Simulation summary

At the GGA-PBEsol level, F substituting for O in HfO2 [P42/nmc] (under +0.5% of biaxial strain in the (001) plane, 6.25% F) shows a lattice constant a of 3.570 Å, a lattice constant c of 5.101 Å, a mean distance from the doped site to its 2 nearest neighbours of 2.136 Å and a change in volume per atom of -0.385 %.
At the GGA-PBEsol level, rhombohedral chromium(III) fluoride [R-3c] shows a lattice constant a of 4.909 Å and a lattice constant c of 13.22 Å. Experiment gives it a = 4.98, c = 13.22 Å (trigonal).
According to r²SCAN, tetragonal tin nitride [I4<sub>1</sub>/amd] has a lattice constant a of 6.397 Å and a lattice constant c of 9.042 Å.
According to GGA-PBE, karrooite (MgTi2O5) [Cmcm] has a lattice constant a of 3.755 Å, a lattice constant b of 9.814 Å, a lattice constant c of 10.12 Å, a density of 3.565 g/cm³, a mean distance to the nearest neighbour of 1.900 Å and a shortest distance between two atoms of 1.814 Å. Experimentally, it has a = 3.745, b = 9.728, c = 9.99 Å (diffraction, on the paper's own axes) and a density of 3.66 g/cm³.
At the GGA-PBE level, CoNiAl2 [P4/mmm] shows a lattice constant a of 2.892 Å, a lattice constant c of 5.689 Å, a density of 5.987 g/cm³, a mean distance to the nearest neighbour of 2.484 Å and a shortest distance between two atoms of 2.476 Å.
At the PBE+D3(BJ) level, Ta substituting for Nb (next to 6 S) in NbSSe [P-6m2] (1 in 8) shows a lattice constant a of 3.358 Å, a lattice constant c of 12.23 Å, a mean distance from the doped site to its 6 nearest neighbours of 2.475 Å and a change in volume per atom of 0.131 %.
At the rVV10 level, WMo3O12 [Pm] shows a lattice constant a of 3.907 Å, a lattice constant b of 3.731 Å, a lattice constant c of 14.15 Å and a β of the conventional cell of 90.08 °.
According to r²SCAN, silver subfluoride (Ag2F) [P-3m1] has a lattice constant a of 2.994 Å and a lattice constant c of 5.727 Å. Experiment gives it a = 2.996, c = 5.691 Å (hexagonal, CdI2 type, X-ray powder diffraction).
According to GGA-PBEsol, spinel ZnGa2O4 [Fd-3m] has a lattice constant a of 8.352 Å, a density of 6.130 g/cm³, a mean distance to the nearest neighbour of 1.980 Å and a mean distance from Zn to its 4 nearest neighbours of 1.973 Å. Measurements on ZnGa2O4 (Fd-3m) find a = 8.33 Å (spinel, X-ray diffraction) and a density of 6.08 g/cm³ (spinel, X-ray density).
According to GGA-PBE, orthorhombic aluminum tantalate [Cmc2<sub>1</sub>] has a lattice constant a of 3.637 Å, a lattice constant b of 16.11 Å, a lattice constant c of 5.020 Å, a density of 6.141 g/cm³, a mean distance to the nearest neighbour of 1.852 Å and a mean distance from Ta to its 5 nearest neighbours of 1.960 Å. In experiments on AlTaO4 (alumotantite, Pbcn), the density is 7.47 g/cm³.
According to GGA-PBE, Si substituting for Al (site 2 of 5) in NbWAl10 [P312] (1 in 30) has a lattice constant a of 4.938 Å, a lattice constant c of 8.982 Å, a mean distance from the doped site to its 12 nearest neighbours of 2.800 Å and a change in volume per atom of -0.538 %.
According to GGA-PBEsol, Cd<sub>Hg</sub> (site 3 of 6) in trigonal Hg<sub>2</sub>SSe [P3m1] (1 of 18 replaced) has a lattice constant a of 4.249 Å, a lattice constant c of 20.88 Å, a mean distance from the doped site to its 4 nearest neighbours of 2.554 Å and a change in volume per atom of -0.166 %.
At the GGA-PBE level, delta-molybdenum mononitride [P6<sub>3</sub>mc] shows a lattice constant a of 5.747 Å and a lattice constant c of 5.663 Å. Experimentally, MoN (P63mc) has a = 5.725, c = 5.608 Å (hexagonal, N superlattice).
According to GGA-PBE, rhombohedral Mg<sub>4</sub>ZnO<sub>5</sub> [R-3m] has a lattice constant a of 3.019 Å, a lattice constant c of 36.88 Å, a density of 4.151 g/cm³, a mean distance to the nearest neighbour of 2.126 Å and a mean distance from Zn to its 6 nearest neighbours of 2.165 Å.
At the r²SCAN level, hexagonal ZrWAlC [P-6m2] shows a lattice constant a of 3.149 Å and a lattice constant c of 13.96 Å.
According to r²SCAN, W7Mo [P-4m2] has a lattice constant a of 5.065 Å, a lattice constant c of 5.043 Å, a density of 17.75 g/cm³, a mean distance to the nearest neighbour of 2.601 Å and a mean distance from Mo to its 14 nearest neighbours of 2.940 Å.
According to GGA-PBEsol, beta-lead fluoride has a lattice constant a of 5.893 Å, a density of 7.959 g/cm³, a mean distance to the nearest neighbour of 2.552 Å and a mean distance from Pb to its 8 nearest neighbours of 2.552 Å. In the lab, it shows a = 5.951 Å (cubic, single crystal) and a density of 7.79 g/cm³ (fluorite, 300 K, X-ray density).
According to GGA-PBEsol, Ta substituting for Zr (next to 6 N) in Zr3CN2 [P-3m1] (1 in 12) has a lattice constant a of 3.241 Å, a lattice constant c of 7.918 Å, a mean distance from the doped site to its 6 nearest neighbours of 2.216 Å and a change in volume per atom of -1.111 %.
According to GGA-PBEsol, Pb<sub>Al</sub> in hexagonal In<sub>2</sub>GaAlO<sub>6</sub> [P-6m2] (1 of 4 replaced) has a lattice constant a of 3.341 Å, a lattice constant c of 12.13 Å, a mean distance from the doped site to its 5 nearest neighbours of 2.173 Å and a change in volume per atom of 4.205 %.
According to GGA-PBE, Zn substituting for In (site 1 of 5) in In5AlSb6 [P1] (1 in 10) has a lattice constant a of 4.588 Å, a lattice constant b of 7.981 Å, a lattice constant c of 12.21 Å, a mean distance from the doped site to its 4 nearest neighbours of 2.689 Å and a change in volume per atom of -2.459 %.
According to GGA-PBEsol, Hg<sub>In</sub> (site 2 of 3) in rhombohedral ScIn<sub>3</sub>O<sub>6</sub> [R3] (1 of 12 replaced) has a lattice constant a of 5.481 Å, a lattice constant c of 14.53 Å, a mean distance from the doped site to its 6 nearest neighbours of 2.302 Å and a change in volume per atom of 0.943 %.
At the GGA-PBE level, Hg2Zn3S3Se2 [Cm] shows a lattice constant a of 7.030 Å, a lattice constant b of 4.067 Å, a lattice constant c of 17.06 Å, a density of 5.853 g/cm³, a mean distance to the nearest neighbour of 2.439 Å and a mean distance from S to its 4 nearest neighbours of 2.468 Å.
At the GGA-PBE level, monoclinic Sc<sub>3</sub>Al<sub>2</sub>N<sub>5</sub> [C2/m] shows a lattice constant a of 9.627 Å, a lattice constant b of 4.415 Å, a lattice constant c of 6.791 Å, a density of 4.136 g/cm³, a mean distance to the nearest neighbour of 2.090 Å and a β of the conventional cell of 133.9 °.
At the r²SCAN level, triclinic In<sub>5</sub>AlAs<sub>6</sub> [P1] shows a lattice constant a of 4.267 Å, a lattice constant b of 8.539 Å and a lattice constant c of 9.531 Å.
At the r²SCAN+D3(BJ) level, Bi<sub>Se</sub> (site 1 of 4) in trigonal SnPtS<sub>2</sub>Se<sub>2</sub> [P3m1] (1 of 12 replaced) shows a lattice constant a of 3.701 Å, a lattice constant c of 22.95 Å, a mean distance from the doped site to its 3 nearest neighbours of 2.717 Å and a change in volume per atom of 0.618 %.
According to PBE+D3(BJ), As substituting for S (next to 2 Si) in SnSiS4 [P-4m2] (1 in 16) has a lattice constant a of 3.545 Å, a lattice constant c of 11.00 Å, a mean distance from the doped site to its 2 nearest neighbours of 2.392 Å and a change in volume per atom of 0.793 %.
At the GGA-PBE level, rhombohedral GaAl<sub>3</sub>O<sub>6</sub> [R-3] shows a lattice constant a of 4.929 Å and a lattice constant c of 13.69 Å.
At the GGA-PBE level, N<sub>O</sub> (site 1 of 4) in orthorhombic CdZnSnO<sub>4</sub> [Pmc2<sub>1</sub>] (6.25% N-doped) shows a lattice constant a of 3.313 Å, a lattice constant b of 5.295 Å, a lattice constant c of 10.96 Å, a mean distance from the doped site to its 3 nearest neighbours of 2.149 Å and a change in volume per atom of 1.921 %.
At the GGA-PBE level, As<sub>Ge</sub> (site 2 of 2) in 4H-germanium (1 of 32 replaced) shows a lattice constant a of 4.094 Å, a lattice constant c of 13.32 Å, a mean distance from the doped site to its 4 nearest neighbours of 2.559 Å and a change in volume per atom of 0.761 %.
At the GGA-PBEsol level, trigonal HfZr<sub>2</sub>N<sub>3</sub> [P-3m1] shows a lattice constant a of 3.204 Å and a lattice constant c of 7.863 Å.
At the GGA-PBEsol level, Si<sub>Mg</sub> in hcp magnesium [P6<sub>3</sub>/mmc] (6.25% Si-doped) shows a lattice constant a of 3.123 Å, a lattice constant c of 5.122 Å, a mean distance from the doped site to its 12 nearest neighbours of 3.080 Å and a change in volume per atom of -3.402 %.
According to PBE+D3(BJ), the point defect Cl_S (site 4 of 4) in Mo3ReS8 [Pmm2, orthorhombic] (12.5% Cl) has a lattice constant a of 3.133 Å, a lattice constant b of 12.20 Å, a lattice constant c of 5.423 Å, a mean distance from the doped site to its 3 nearest neighbours of 2.536 Å and a change in volume per atom of 0.716 %.